Simulation summary

When full-Heusler NbFe2Al ((001) in-plane biaxial strain of +1.5%) is calculated with HSEsol (remark: doubtful: the step to a band edge, which was taken from another method's bands, may not hold here), the calculated direct band gap is 1.589 eV.

We ran DFT (PBEsol) on CuPt-ordered Ga2PAs and found that its calculated direct band gap is 0.954 eV. In experiments on GaP0.5As0.5 (alloy, F-43m), the smallest direct gap is 2.04 eV (polycrystal, 1e+17 carriers per cm³, 300 K, electroreflectance).

When cubic PZT 50/50 (Fm-3m, cubic) is calculated with HSE06 hybrid DFT, the calculated direct band gap is 3.556 eV.

When wurtzite magnesia is calculated with HSE03, the calculated direct band gap is 4.749 eV. In experiments on MgO (Fm-3m), the band gap is 7.8 eV (direct).

When PbGeO2 (P4/nmm) is calculated with DFT-LDA, the calculated direct band gap is 1.445 eV.

When trigonal Mg8S7Se (P3m1, trigonal) (-0.5% axial strain in the [0001] direction) is calculated with DFT (PBEsol), the calculated direct band gap is 2.689 eV.

We ran PBE0 on Mg2Hg2SeTe3 (Pmm2) and found that its calculated direct band gap is 1.840 eV.

When cubic silver(I) oxide is calculated with HSE06 hybrid DFT, the calculated direct band gap is 1.196 eV. In experiments on Ag2O (Pn-3m), the band gap is 1.2 eV (approximate value).

When SnGe2Te3 (Cm) (-3% biaxial strain in the (100) plane, other dimensions held) is calculated with r2SCAN meta-GGA (remark: doubtful: the gap is so narrow that the bands may be crossed or inverted), the calculated direct band gap is 0.152 eV.

We ran HSEsol on W2S3Te (P3m1) and found that its calculated direct band gap is 1.524 eV.

We ran DFT (PBEsol) on Ga4PAs3 (R3m) and found that its calculated direct band gap is 0.352 eV. In experiments on Ga4PAs3 (alloy, F-43m), the band gap is 1.72 eV (film, photoluminescence).

When wurtzite BeTe (P63mc) (-3.6% biaxial strain in the (0001) plane) is calculated with GW (G0W0 from LDA), the calculated direct band gap is 3.772 eV. In experiments on unstrained BeTe (F-43m), the smallest direct gap is 4.1 eV (298 K).